First-principles data

crystal & space group & system & expt. & theory & result \\
\hline
Mg1 O3 Zn2 & P3m1, no. 156 & ε_[11$\bar{2}$0] = +1.2%, uniaxial & Mg1 O3 Zn2 (alloy, P63mc): band gap 3.99 eV (film, optical transmission) & GW (G0W0@r2SCAN) & computed band gap 3.0 eV \\
S1 Ta1 Te3 Zr1 & P3m1, no. 156 & - & - & HSE06+D3(BJ) & density of states within about 0.2 eV of the Fermi level 0.492 states/eV per atom \\